Computed values

Within r2SCAN, pre-perovskite PbTiO3 [I4/m] is found to have a total magnetic moment per atom of 0.00 μB/atom.

Within r2SCAN+U, wolframite NiWO4 (remark: without scattering by spins) is found to have a lattice thermal conductivity along the a axis at room temperature from the Boltzmann transport equation with r2SCAN+U of 8.43 W/m-K, a κ_lat,b (300 K, BTE, r²SCAN+U) of 6.88 W/m-K, a κ_L along c at room temperature (r2SCAN+U, phonon BTE) of 12.35 W/m-K, a lattice thermal conductivity along the most conductive direction at room temperature (BTE, r2SCAN+U) of 12.35 W/m-K and an average lattice thermal conductivity of the isotopically pure crystal at room temperature (BTE, r2SCAN+U) of 9.30 W/m-K.

ZrGeO4 [I41/a] was studied in DD-RSH-CAM with spin-orbit coupling, where its calculated energy by which the lowest direct gap exceeds the band gap with the DD-RSH-CAM functional equals 0.18 eV.

Within r2SCAN, beta-TaON [P21/c] is found to have a mean atomic volume of 10.7 Å^3/atom. In the lab, TaON (P21/c) shows a volume of 10.76 Å³/atom (diffraction).

NaCrSi2O6 [C2/c, No. 15] was studied in r2SCAN+U (remark: the magnetic order is undecided), where its magnetization equals 0.33 T and its energy of the lowest non-ferromagnetic order relative to the ferromagnetic state equals 0.0 meV per magnetic atom.

Ca4Ta2O9 [P-3c1, No. 165] was studied in r2SCAN, where its mean atomic volume equals 13.4 Å^3/atom.

Within r2SCAN, Ca2Zn5Ge [P21/m] is found to have an electrical resistivity due to phonon scattering at room temperature along the least resistive direction of 19.01 μΩ cm, an electrical resistivity anisotropy ratio (max/min) of 5.67, a Ziman resistivity ρ_e-ph at T = 77 K (r²SCAN) of 6.66 μΩ cm, a phonon-limited temperature coefficient of resistivity α (r2SCAN, 300 K) of 0.353 % per K, a Drude relaxation time at room temperature (r2SCAN) of 12.1 fs and a ħω_p (r²SCAN) of 3.32 eV.

Within r2SCAN+U+rVV10, Sr4CoSbO8 [Cmmm, No. 65] is found to have a ΔE_f of -2.56 eV atom⁻¹.

A (211)-oriented surface of Hf3Al3C [Fd-3m, No. 227] was studied in r2SCAN, where its surface energy per unit area equals 1.94 J m⁻².

LiBC [P6_3/mmc, No. 194] was studied in HSE06, where its calculated band-gap energy equals 1.60 eV.

EuSnI4 [P2/m, No. 10] was studied in r2SCAN (remark: the magnetic order is undecided), where its total magnetic moment per atom equals 1.17 μB/atom.

Within linear response in r2SCAN, Mg2ZrIn3 [P4/mmm] (spin-orbit: if heavy) is found to have an EPC constant λ of 0.642.